Computed values

| Formula | Symmetry | Case | Theory | Remark | Result | experimental value |
|---|---|---|---|---|---|---|
| thermal ALD Ni on Ni(111), pulse sequence Ni(CO)<sub>4</sub> → 1,3-cyclohexadiene | - | doses: 10 Pa for 2 s then 100 Pa for 10 s, with 5 s purges, chd: 1,3-cyclohexadiene | a mean-field microkinetic model on optB88-vdW//rev-vdW-DF2 (worse than guessing on published processes) | this model missed its lab check; the model has no sink for the precursor's carbon, so any that stays limits growth; unlimited, CVD-like growth from an endless supply of gas | net Ni GPC at 100 °C 10 atoms/nm² | - |
| Ge-I | - | Nb<sub>Ge</sub>, charge +1, Nb relaxed off the site, like an interstitial beside a vacancy | DFT (r2SCAN) | rough, as its electronic state depends on the k-points | interatomic distance between Nb and the closest of the germanium atoms neighboring it or its unrelaxed position 2.53 Å; k<sub>stretch</sub>(Nb–Ge) for the Ge closest to Nb among those adjacent to it or to its initial site 8.1 eV/Å²; niobium–germanium separation (2nd–3rd closest Ge atoms neighbouring Nb or its initial position) 2.62 Å; Nb–Ge stretching force constant for the 2nd to 3rd nearest Ge atoms among the neighbors of Nb and of its initial site 5.4 eV/Å²; length of the 4th to 5th shortest Nb···Ge contacts among Ge atoms neighboring Nb or its site before relaxation 2.65 Å; stretching constant k(Nb–Ge) for the 4th–5th nearest Ge among atoms neighboring Nb or its starting site 5.2 eV/Å² | - |
| reaction HI* → H* + I* on Mo(110) precovered with 2.3 acac per nm² | - | 1.75 nm² cell, acac: acetylacetonate | rev-vdW-DF2 | this method missed its lab check on clean surfaces' barriers; the layer has a lower arrangement that the search missed; the clean surface was searched harder than the layer; the saddle is mainly another motion than the bond's breaking; the clean surface's cell may differ in width; the clean surface's value is doubtful | change in transition-state energy from the clean surface, with both energies relative to the gas 0.85 eV | - |
| gaseous ZrCl3(OtBu) | - | name: (tert-butoxo)trichlorozirconium | binary-encounter-Bethe (BEB) theory on G0W0 levels//ωB97X-D3(BJ) | not checked against measurements | maximum total electron-impact ionization cross section 27.0 Å²; peak position of the electron-impact ionization cross section 74 eV | - |
| monoclinic HfO<sub>2</sub> | - | Ba<sub>Hf</sub>-V<sub>O</sub> associate, in its lowest form at each charge | DD-r2SCAN | not checked against measurements | Ω<sub>rel</sub> for q = -2 with E<sub>F</sub> at the valence-band maximum 14.3 Å³; V<sub>rel</sub> (q = -2, E<sub>F</sub> = CBM) 11.8 Å³; slope of defect formation energy vs. (001) biaxial tensile strain, charge state -2, Fermi level at VBM -347 meV/%; slope of defect formation energy vs. tensile strain, uniaxial stress along [100], charge -2, Fermi level at the valence band edge -145 meV/% | - |
| α-quartz SiO2 | P3221 | B on Si's site next to S on O's site, charge +2, spin 1/2, about C1 symmetry, nucleus: O with 2 Si at 1.62 Å, 2.83 Å from the atom with the most spin | hybrid DFT (HSE06) | - | oxygen-17 hyperfine interaction tensor eigenvalue closest to zero -10.2 MHz; intermediate-magnitude principal value of the ¹⁷O hyperfine tensor -10.3 MHz; oxygen-17 hyperfine interaction tensor eigenvalue farthest from zero -24.3 MHz; core spin-polarisation contribution to A<sub>iso</sub>(¹⁷O) 3.43 MHz | - |
| β-Ga<sub>2</sub>O<sub>3</sub> | #12 | N<sub>O</sub>-Sn<sub>Ga</sub> associate, charge +1, spin 1/2, on the Ga site with 6 O at a mean 2.00 Å and the O site with 3 Ga at a mean 1.87 Å, about Cs symmetry, nucleus: Ga with 6 O at 1.93 to 2.09 Å, 3.42 Å from the atom with the most spin | PBEsol on HSE06 geometries | - | C<sub>Q</sub>(⁶⁹Ga) 9.36 MHz; spin density integrated over the atom's Voronoi cell -0.001 electrons | - |
| H-covered AlN(0001)-2×2 with N adatoms | - | reaction B(C2H5)3(g) + H* → B(C2H5)2* + C2H6(g) (exchange with a surface group; the molecule's C atom bonds to the surface group's H atom, and the rest of the molecule stays on the surface) at a surface N adatom, 1.00 nm² cell | transition-state theory on rev-vdW-DF2//r2SCAN+rVV10 | not checked against measurements; a higher saddle may lie on the way | log10 of the rate constant of crossing the barrier from an intermediate in s⁻¹, 1100 °C 9.7; log10 of the rate constant of crossing the barrier from an intermediate in s⁻¹, 1350 °C 10.3; log10 of the rate constant of crossing the barrier from an intermediate in s⁻¹, 1600 °C 10.8 | - |
| cubic Y2O3 | Ia-3 | Ti on Y's site, charge +2, spin 1/2, on the Y site with 6 O at a mean 2.28 Å, about C1 symmetry, nucleus: O with 1 Ti at 1.94 Å and 3 Y at 2.41 to 2.51 Å, 2.98 Å from the atom with the most spin | r2SCAN on HSE06 geometries | - | e²qQ/h for ¹⁷O 2.02 MHz; spin density integrated over the atom's Voronoi cell 0.037 electrons | - |
| added Nb atom in a-W<sub>39</sub>Si<sub>23</sub>N<sub>38</sub> | - | relaxed from the largest voids, mean over sites | DFT (r2SCAN) | not checked against measurements; a learned potential made the glass; the glass settled further at some sites; an estimate, as the glass settled further at some sites | incorporation energy with respect to bulk Nb -0.97 eV | - |
| outward O diffusion step at the NiSi(010) surface terminated by Ni and Si | - | axes b < a < c, the most weakly bound atom of an adsorbed layer of 10.4 O atoms/nm² (6 per cell), with the others left on the surface, from its most stable site 2.15 to 4.3 Å deep to that up to 2.15 Å deep | RPBE + harmonic transition-state theory on rescaled rev-vdW-DF2 geometries and vibrations | not checked against measurements | log₁₀(k/s⁻¹) at 200 °C 10.0; log₁₀(k/s⁻¹) at 300 °C 10.6; log₁₀(k/s⁻¹) at 400 °C 10.9 | - |
| Al(CH<sub>3</sub>)<sub>2</sub>Cl* → Al(CH<sub>3</sub>)<sub>2</sub>* + Cl* on Al/Sc-terminated Al<sub>3</sub>Sc(111) with 3.0 Cp/nm² preadsorbed | - | 2.03 nm² cell | harmonic transition-state theory on rev-vdW-DF2 | this method missed its lab check on clean surfaces' barriers; the surface itself rearranges; the saddle has no imaginary mode on a rigid slab; may include a further rebuilding of the surface; may be too fast, as any rise to the separated fragments isn't counted | 200 °C forward rate constant, log10(k/s⁻¹) 9.0; 300 °C forward rate constant, log10(k/s⁻¹) 9.6; 400 °C forward rate constant, log10(k/s⁻¹) 10.0 | - |
| Ge-doped BAs (F-43m, 6.25% of As sites substituted, 2.3×10²¹ cm⁻³) | - | periodic array of neutral dopants, at the undoped r2SCAN lattice, no spin-orbit coupling | TASK on r2SCAN geometries | not checked against measurements | ΔE<sub>V</sub> on doping (host-core aligned) 0.256 eV; Bloch spectral weight of the VB edge 96 %; Ge share of the VB edge 6.7 %; ΔE<sub>CBM</sub> (doped minus undoped, host cores aligned) 0.149 eV; Bloch character retained by the conduction band edge 99 %; germanium character of the conduction band edge 2.5 % | - |
| O vacancy with added H near the amorphous HfO<sub>2</sub>/amorphous Al<sub>2</sub>O<sub>3</sub> interface | - | 5.0 Å into the amorphous Al2O3 from interface 1 | hybrid DFT (HSE06) | one site in one model; one charge is only metastable; the glass itself may hold the carrier; the passivant doesn't stay bonded at the defect; includes a wider rearrangement of the stack; an unsure charge correction; its depth differs with its charge; this method missed its lab check | ε(+3/+2) − E<sub>VBM</sub>, a-HfO<sub>2</sub> 6.00 eV | - |
| clean wurtzite ZnO(10-10) | - | ordered monolayer of the phosphonic acid C11H25O4P (R-PO(OH)2 → RPO3H* + H*, R = 11-hydroxyundecyl, H* on a surface anion), 2.98 molecules per nm², 1 per cell | r2SCAN+rVV10 on rev-vdW-DF2 geometries | not checked against measurements | grafting energy per molecule from the vapour onto the ungrafted surface (favourable when negative) -4.29 eV | - |
| CH<sub>3</sub>CH<sub>2</sub>OH* + F* → CH<sub>3</sub>CH<sub>2</sub>O* + HF* over Rh(111) at an F precoverage of 9.9 per nm² | - | 1.01 nm² cell | harmonic transition-state theory on RPBE//rev-vdW-DF2 | - | common logarithm of the rate constant of the forward reaction in s⁻¹ per site, at 200 °C and unit coverages 6.0; common logarithm of the rate constant of the forward reaction in s⁻¹ per site, at 300 °C and unit coverages 7.2; common logarithm of the rate constant of the forward reaction in s⁻¹ per site, at 400 °C and unit coverages 8.0 | - |
| Nb<sub>3</sub>B<sub>4</sub> | #71 | - | DFT (r2SCAN) | - | length of lattice vector a 3.1442 Å; b-axis length 3.3039 Å; cell parameter along the c axis 14.0933 Å | a = 3.137, b = 3.305, c = 14.82 Å (diffraction, on the paper's own axes) |
| PdSi | Pnma | cleavage on the (001) plane, MnP-type structure, axes b < a < c, with a stepped cut in a cell of 6.56 × 6.56 Å at 116° | PBEsol on rescaled r2SCAN geometries | not checked against measurements | relaxed W<sub>sep</sub> (two-surface total, lowest-energy r2SCAN geometry found) 3.03 J/m2 | - |
| amorphous In-Zn-O with In:Zn = 1:2 | - | Zn atom (bonded to 5 O at 1.90 to 2.44 Å), defect-free, quenched sample 7 | DFT (r2SCAN) | such values missed their lab check; a learned potential made the glass | nuclear quadrupole coupling constant C_Q of ⁶⁷Zn -14.4 MHz; quadrupolar asymmetry 0.73 | - |
| MgO | Fm-3m | Tc on Mg's site, charge 0, spin 1/2, about D4h symmetry, nucleus: O with 5 Mg at 2.03 to 2.09 Å and 1 Tc at 2.21 Å, 2.21 Å from the atom with the most spin, mean of 2 alike | r2SCAN on HSE06 geometries | in a test radical the isotropic part was over 25% off the all-electron value | a<sub>iso</sub>(¹⁷O) 0.95 MHz; electron–nuclear dipolar coupling constant T for ¹⁷O (A∥ = A<sub>iso</sub> + 2T) 0.13 MHz | - |
| amorphous In-Ga-O with In:Ga = 1:2 | - | In atom (neighbours O at 2.01, 2.13, 2.14, 2.18 and 2.53 Å; nearest metal Ga at 3.06 Å; 3.88 Å from the defect) at an O vacancy (charge +2; the missing O was bonded to 2 In and 2 Ga; nearest metals In at 2.0 Å, Ga at 2.3 Å, Ga at 2.4 Å, In at 2.5 Å and In at 3.5 Å) | HSE06 ΔSCF on r2SCAN geometries | not checked against measurements; a learned potential made the glass; without the cell's charged background, about 0.2 eV higher per unit of positive charge | In 3d XPS binding energy shift vs. the mean over In atoms in the defect-free film 0.21 eV | - |
| a single Pd adatom at an A step (with a square microfacet) of Os(0001) | - | - | DFT-PBEsol | the same calculation in r2SCAN+rVV10 missed its lab check on barriers | activation energy for adatom hopping on the upper terrace 0.245 eV; hopping activation energy along the base of the step 0.758 eV; activation energy for hopping down over the step edge, starting at the upper edge 0.561 eV; Schwoebel barrier for hopping over the step edge (descent saddle less terrace saddle) 0.090 eV | - |
| Mg/Nb co-doped tetragonal ZrO<sub>2</sub> (P42/nmc) with 6.25% Mg and 12.5% Nb on the cation sites | - | stress-free, one quasi-random Zr26Nb4Mg2O64 cell | hybrid DFT (HSE06) | not checked against measurements; the tetragonal cell is distorted, and is tetragonal only on average | one third of the trace of the optical dielectric tensor 4.68 | - |
| rhombohedral LaAlO<sub>3</sub> | #167 | Sc<sub>Al</sub>, charge 0 | DFT (r2SCAN) | such values missed their lab check | initial-state O 1s BE shift vs. the perfect crystal (avg. of 6 atoms, 2.0 Å from defect center) -0.02 eV; initial-state O 1s BE shift vs. pristine bulk (one atom, 4.4 Å from defect center) -0.06 eV | - |